NaMgSb [P4/nmm]
functional: DFT-PBE
V/N: 27.8 A^3/atom
measured: volume = 27.57 Å³/atom (diffraction)

SnPbGeSi₃N₈ [Pm, No. 6], (001) plane strained biaxially by -1%
functional: PET-MAD-S 1.6 (machine-learned potential)
V/N: 12.5 A^3/atom